We ran HSE06+BSE on lanthanum yttrium oxide (LaYO3) (space group #187) (-1.6% (0001) biaxial strain) and found that its refractive index n at 589 nm with electron-hole interaction is 1.938.
When La2MgSiO6 (space group #148) (-3.6% (0001) biaxial strain, out-of-plane dimension fixed) is calculated with HSE06+BSE, the refractive index n at 589 nm with electron-hole interaction is 2.157.
We ran HSE06+BSE on K2CaSe2 (space group #164) and found that its refractive index n at 589 nm with electron-hole interaction is 2.530.
Experimentally, Nb2O5 (B, C2/c) at ambient pressure has a refractive index of 2.64 (at 632.8 nm). When niobium(V) oxide (Nb2O5) (space group #2) (external pressure of 8 GPa) is calculated with G0W0+BSE, the refractive index n at 589 nm with electron-hole interaction is 2.578.
We ran HSE06+BSE on strontium orthogermanate (Sr2GeO4) (space group #139) and found that its refractive index n at 589 nm with electron-hole interaction is 1.984.
When Be2AsN3 (space group #36) is calculated with HSE06+BSE, the refractive index n at 589 nm with electron-hole interaction is 2.242.
In the lab, unstrained MgH2 (P42/mnm) shows a refractive index of 1.96 (at 589 nm, greatest principal value). When γ-magnesium hydride (+1.6% axial strain in the [010] direction) is calculated with HSE06+BSE, the refractive index n at 589 nm with electron-hole interaction is 2.195.
We ran HSE06+BSE on strontium astatide (SrAt2) (space group #164) and found that its refractive index n at 589 nm with electron-hole interaction is 2.273.
When LuY3La2O9 (space group #156) is calculated with HSE06+BSE, the refractive index n at 589 nm with electron-hole interaction is 2.146.
When AlGaSrS4 (space group #125) is calculated with G0W0+BSE, the refractive index n at 589 nm with electron-hole interaction is 2.244.
Experimentally, unstrained Ba2Si3O8 (P21/c) has a refractive index of 1.641 (powder, at 656 nm, greatest principal value, immersion). When Ba2Si3O8 (space group C2/m) (on the lattice of Sr2Si3O8) is calculated with HSE06+BSE, the refractive index n at 589 nm with electron-hole interaction is 1.925.
When ZnPb2O2Cl2 (space group #12) (+3% (001) biaxial strain) is calculated with HSE06+BSE, the refractive index n at 589 nm with electron-hole interaction is 2.422.
When Lu4Sn3GeO14 (space group R-3m) is calculated with HSE06+BSE, the refractive index n at 589 nm with electron-hole interaction is 2.025.
As measured, unstrained PbZrO3 (Pbam) has a refractive index of 2.2 (at 589 nm, greatest principal value). We ran HSE06+BSE on PbZrO3 (space group R-3c) (on the lattice of CaZrO3) and found that its refractive index n at 589 nm with electron-hole interaction is 2.638.
We ran G0W0+BSE on mercurous iodide (HgI) (space group #139) and found that its refractive index n at 589 nm with electron-hole interaction is 3.010.
When strontium hafnate (SrHfO3) (space group #63) is calculated with HSE06+BSE, the refractive index n at 589 nm with electron-hole interaction is 1.804.
We ran HSE06+BSE on Zr2SrBaO6 (space group #160) (external pressure of 5 GPa) and found that its refractive index n at 589 nm with electron-hole interaction is 2.202.
When HP3-silicon disulfide (external pressure of 3 GPa) is calculated with HSE06+BSE, the refractive index n at 589 nm with electron-hole interaction is 2.509.
When CaBi2TiO6 (space group R3) (at 16 GPa) is calculated with HSE06+BSE, the refractive index n at 589 nm with electron-hole interaction is 2.759.
In experiments on LaAlO3 (R-3c), the refractive index is 2 (at 1240 nm, spectroscopic ellipsometry). We ran HSE06+BSE on rhombohedral LAO (space group #167) and found that its refractive index n at 589 nm with electron-hole interaction is 2.143.
We ran HSE06+BSE on Ba2I3Br (space group P-3m1) and found that its refractive index n at 589 nm with electron-hole interaction is 2.242.
When HfZr2SrBa2O9 (space group #164) is calculated with G0W0+BSE, the refractive index n at 589 nm with electron-hole interaction is 2.111.
When mercurous fluoride (HgF) (space group #139) is calculated with G0W0+BSE, the refractive index n at 589 nm with electron-hole interaction is 2.187.
We ran HSE06+BSE on CaAt2 (space group P-3m1) and found that its refractive index n at 589 nm with electron-hole interaction is 2.362.
When AlBiO3 (space group #11) is calculated with HSE06+BSE, the refractive index n at 589 nm with electron-hole interaction is 2.360.
When Al2AgS3I (space group #8) is calculated with HSE06+BSE, the refractive index n at 589 nm with electron-hole interaction is 2.442.
When unstrained BaS (Fm-3m) is measured, the refractive index is 2.155 (at 589 nm). We ran G0W0+BSE on rock-salt BaS (space group Fm-3m) (+0.8% biaxial strain in the (111) plane) and found that its refractive index n at 589 nm with electron-hole interaction is 2.248.
We ran HSE06+BSE on Sr2MgH6 (space group P-3m1) and found that its refractive index n at 589 nm with electron-hole interaction is 2.360.
When PbBi2ZrO6 (space group R3) is calculated with HSE06+BSE, the refractive index n at 589 nm with electron-hole interaction is 2.687.
When MgScInSiO6 (space group R3) is calculated with HSE06+BSE, the refractive index n at 589 nm with electron-hole interaction is 2.033.
When GaSiO3 (space group #162) (applied [1-100]–[0001] shear of +0.75%) is calculated with G0W0+BSE, the refractive index n at 589 nm with electron-hole interaction is 1.825.
We ran HSE06+BSE on ZnHfO3 (space group R-3) and found that its refractive index n at 589 nm with electron-hole interaction is 2.160.